First-principles data

[DFT-PBEsol] WHfSTe3, atomically thin sheet (remark: doubtful): E_vac − EF = 4.94 eV
[PET-OMat-S (machine-learned potential)] trigonal WMoSSe3 in P3m1, neutral S-site vacancy (VS), 24-site supercell, all Δμ = 0 relative to the elemental phases (remark: doubtful: it includes the strain energy of another functional's geometry): formation enthalpy = 3.23 eV
[DFT-PBEsol] orthorhombic GeSe2 in Fdd2: calculated direct band gap = 1.470 eV [lab value: GeSe2 (P21/c): band gap 2.5 eV (crystalline)]
[DFT (r2SCAN)] trigonal BaSi2(11-20) surface, film 4.1 angstroms in thickness: E_vac − EF = 3.19 eV
[DFT (r2SCAN)] tetragonal RuFe2Co3 in P4/mmm: net magnetic moment μ = 2.11 μ_B/atom
[hybrid DFT (HSE06)] bronze-phase TiO2(001) surface, film 12.5 angstroms in thickness: calculated VBM–CBM gap = 4.02 eV [lab value: TiO2 (TiO2 (B), C2/m): band gap 3.0 eV (n-type)]
[DFT-PBEsol] orthorhombic PtSi in Pnma, (001) surface, 11.9 Å film: E_vac − EF = 4.77 eV [lab value: PtSi (Pnma): work function 5.4 eV (approximate mid-value of reported values)]
[PW91] InTe in C2/m, (110) surface, 8.3 Å film: E_vac − E_VBM = 4.81 eV
[PET-OMAD-S (machine-learned potential)] hexagonal La3ScGe3(11-20) surface in P-6m2, film 7.0 angstroms in thickness: surface energy γ = 0.93 J/m2
[hybrid DFT (HSE06)] trigonal Al6SbAs5 in P31m, neutral As-site vacancy (VAs) (site 1 of 2), 36-atom simulation cell (remark: doubtful): calculated largest energy gap near the Fermi level = 0.601 eV, M_tot per cell = 1 μB
[DFT-PBEsol] hexagonal HgZnS2 in P63mc, neutral S-site vacancy (VS) (next to 1 Hg and 3 Zn), 32-atom simulation cell: average outward relaxation of the first-neighbor shell around the defect = -0.155 angstrom, largest displacement magnitude among host-lattice atoms = 1.527 angstrom
[PET-OMat-S (machine-learned potential)] rhombohedral PtCoO2 in R-3m: average volume per atom = 10.5 A^3/atom
[revPBE] W3Ge2Si4, (100) film, about 12 Å thick ({112} on the underlying tetragonal axes), with Pt for the outermost Si: DOS near EF (about ±0.2 eV) = 0.555 states/eV per atom
[DFT (r2SCAN)] FeB-type TiSi(100) surface in Pnma, film 9.8 angstroms in thickness: E_vac − EF = 2.92 eV
[DFT (r2SCAN)] AlB2-type MgB2 in P6/mmm, (11-20) surface, 4.6 Å film: E_vac − EF = 4.34 eV
[HSE06@PBE] WSSe, atomically thin sheet, with -1% equibiaxial strain applied in the sheet plane (remark: doubtful): E_vac − E_VBM = 5.26 eV
[PBE+D3(BJ)] InGaSe2 in R3m: formation energy = -0.49 eV per atom
[DFT-PBEsol] tetragonal NaZnP in P4/nmm: average volume per atom = 18.3 A^3/atom
[DFT-PBEsol] trigonal CdHg2Se3(11-20) surface in P3m1, film 4.3 angstroms in thickness: E_vac − E_VBM = 5.45 eV
[rev-vdW-DF2] r-BN, atomically thin sheet, 3-layer slab: hole eff. mass (directional harmonic avg.) = 1.073 m₀
[MACE-MPA-0 (machine-learned potential)] monoclinic LaTaO4(010) surface in P2/c, film 11.3 angstroms in thickness: surface energy γ = 0.58 J/m2
[DFT-PBEsol] body-centered cubic Li(110) surface, film 9.7 angstroms in thickness: E_vac − EF = 3.32 eV [lab value: Li (bcc, Im-3m): work function 2.93 eV (298 K)]
[HSE06@PBE] monoclinic Sn2GeSe6 in C2/m, atomically thin sheet, 1L nanosheet: CBM depth below vacuum = 5.29 eV
[PBE+D3(BJ)] WSe2 in P63/mmc, neutral Se vacancy, under -3% of biaxial strain in the (0001) plane, 24-atom cell: average outward relaxation of the first-neighbor shell around the defect = -0.075 angstrom, largest displacement magnitude among host-lattice atoms = 0.097 angstrom
[DFT-PBE] MoPt2-type VPt2(010) surface in Immm, film 9.4 angstroms in thickness (remark: doubtful: it includes the strain energy of another functional's geometry): surface energy γ = 2.88 J/m2
[DFT-PBE] tetragonal Ca3LaSi8 in P-4m2, neutral O at an interstitial site (O(i)), 24-atom simulation cell: DOS near EF (about ±0.4 eV) = 0.294 states/eV per atom
[DFT-PBE] orthorhombic ZrAs2(001) surface in Pnma, film 9.0 angstroms in thickness: E_vac − EF = 4.23 eV
[PW91] hexagonal Na3Sb in P63/mmc, Mg substitutional on Na (MgNa) (11-fold site), 1 out of 18: substitution energy = 1.06 eV
[DFT-PBEsol] cubic SnTe(001) surface, film 9.4 angstroms in thickness: surface energy γ = 0.29 J/m2
[DFT-PBE] Mo3Al in Immm, (010) surface, 4.4 Å film: calculated VBM–CBM gap = 0.00 eV [lab value: bulk Mo3Al (A15, Pm-3n): band gap 0 eV (a metal, no gap)]
[TPSS] orthorhombic PdAuSn8 in C222: DOS near EF (about ±0.4 eV) = 0.449 states/eV per atom
[PBE+D3] CuPt-ordered InAlP2: calculated direct band gap = 1.590 eV [lab value: Al0.5In0.5P (alloy, F-43m): smallest direct gap 2.69 eV (film, 5 K)]